DFT results

According to DFT-PBEsol, a neutral Si-on-Ge antisite defect in GeSi7 (Pmn2_1, orthorhombic) (32-atom cell, Si-rich) has a defect formation energy of 0.03 eV.
According to DFT-r2SCAN, a (100) slab of cuprous oxide (Cu2O) (Cmcm, orthorhombic) (7.4 Å film) has an ionization potential of 5.38 eV. When Cu2O (Pn-3m) is measured, the ionisation energy is 5.15 eV (photoemission threshold).
At the r2SCAN+D3(BJ)-ATM level, N on the O site in yttrium oxychloride (YOCl) (R-3m, rhombohedral) (1 in 8) shows a net spin moment of the cell of 1 μB and a largest spin moment on one atom of 0.679 μB.
According to HISS, Al on the Ga site in In3GaAs4 (indium gallium arsenide) (Amm2, orthorhombic) (1 in 4) has a computed widest gap near the Fermi level of 1.026 eV and a computed gap between filled and empty levels of 1.026 eV. When undoped In3GaAs4 (alloy, F-43m) is measured, the band gap is 0.57 eV (13 K, photoluminescence).
At the DFT-r2SCAN level, a (100) slab of Mn-Au-Ag compound MnAuAg (I4mm, tetragonal) (6.6 Å film) (remark: doubtful: it includes the strain energy of another functional's geometry) shows a surface energy of 1.30 J/m².
According to DFT-PBEsol, BaSr3Sn2O8 (Amm2) (remark: doubtful: the cell and its end members may not have kept one structure) has an energy of mixing from Ba2SnO4 and Sr2SnO4 in the I4/mmm structure of 7.018 meV/atom.
At the rVV10 level, a sheet of ZrS2 (R-3m) (3 layers) shows a computed band gap of 0.98 eV. Measurements on bulk ZrS2 (1T octahedral layered, P-3m1) find a band gap of 1.68 eV.
At the DFT-HSE06 level, lead chromate (PbCrO4) (I4_1/a, tetragonal) shows an energy of formation of -1.42 eV per atom. In experiments on PbCrO4 (P21/c), the formation enthalpy is -1.608 eV/atom (298.15 K).
According to DFT-r2SCAN, Eu substituting for Ba (site 2 of 2) in Ba3Hf2BiO9 (P-3) (1 in 9) (remark: doubtful: the average over energy may be far from the value at the Fermi level itself, and can even change the other way) has a density of states within about 0.4 eV of the Fermi level of 0.190 states/eV per atom.
At the DFT-PBEsol level, the Hf-Ag-Au compound Hf2Ag7Au (Amm2, orthorhombic) (remark: doubtful: it relaxed to a cell whose proportions differ from the given one's by over 8%) shows a density of states within about 0.4 eV of the Fermi level of 0.511 states/eV per atom and an energy of mixing from HfAu4 and HfAg4 in the I4/mmm structure of 14.66 meV/atom.
According to DFT-PBEsol, InSn3Bi (P21/m) has a shortest distance between two atoms of 3.249 Å.
According to DFT-r2SCAN, the (100) surface of rutile VO2 (P42/mnm) (6.8 Å film) has a work function of 5.95 eV. Experiment gives VO2 (P21/c) a work function of 4.81 eV.
At the MACE-MPA-0 (machine-learned potential) level, a neutral Sr vacancy defect (site 2 of 2) in Sr-Bi compound Sr2Bi3 (Pnna, orthorhombic) (40-atom cell, Bi-rich) shows a defect formation energy of 0.80 eV.
At the DFT (LDA) level, Ba3InO (barium indium oxide) (Pm-3m, cubic) (remark: doubtful: it includes the strain energy of another functional's geometry) shows an energy of formation of -1.37 eV per atom.
At the DFT (LDA) level, As on the Sb site (5-fold site) in CuTi2Sb3 (copper titanium antimonide) (P-4m2, tetragonal) (1 in 12) shows a density of states within about 0.4 eV of the Fermi level of 0.698 states/eV per atom.
According to DFT-HSE06, the InAgSeTe (010) surface (Cc, monoclinic) (4.4 Å film) has an ionization potential of 6.20 eV.
At the vdW-DF-cx level, Ni substituting for In in a sheet of InGaTe2 (1 in 9) (remark: doubtful: the moment doesn't fit the electron count, so bands are partly filled on this k-mesh) shows a computed widest gap near the Fermi level of 0.538 eV and a computed gap between filled and empty levels of 0.000 eV.
At the DFT (LDA) level, Zn on the Fe site in iron(III) fluoride (FeF3) (I4_1/amd, tetragonal) (1 in 8) (remark: doubtful: it includes the strain energy of another functional's geometry) shows a substitution energy of 0.95 eV.
At the r2SCAN+rVV10 level, a (001) slab of Ti-Cu-Al compound Ti3Cu2Al4 (C2/m, monoclinic) (13.5 Å film) shows a work function of 4.28 eV.
At the DFT-HSE06 level, a neutral Pd vacancy defect (site 2 of 5) in Mn-Pd-Au compound MnPd14Au (P4/mmm, tetragonal) (32-atom cell) shows a density of states within about 0.4 eV of the Fermi level of 0.535 states/eV per atom, a spin polarisation near the Fermi level of -61.54 %, a net spin moment of the cell of 19.1 μB and a largest spin moment on one atom of 4.495 μB.
According to r2SCAN+rVV10, Co on the Pt site in Pt-Cu-Al compound Pt4Cu3Al (C2/m, monoclinic) (1 in 16) has a density of states within about 0.4 eV of the Fermi level of 0.405 states/eV per atom, a spin polarisation near the Fermi level of -7.16 %, a net spin moment of the cell of 2.199 μB and a largest spin moment on one atom of 2.004 μB.
According to DFT-r2SCAN, TlHF2 (C2/m, monoclinic) (remark: doubtful) has a hole mass (harmonic mean over directions) of 3.173 m_e.
According to SCAN, Cd3STe2 (Imm2) has a computed band gap of 0.81 eV.
At the DFT-PBEsol level, a neutral Be-on-Cd antisite in BeCdSSe (P3m1) (36-atom cell, from the pure elements) shows a defect formation energy of -0.93 eV.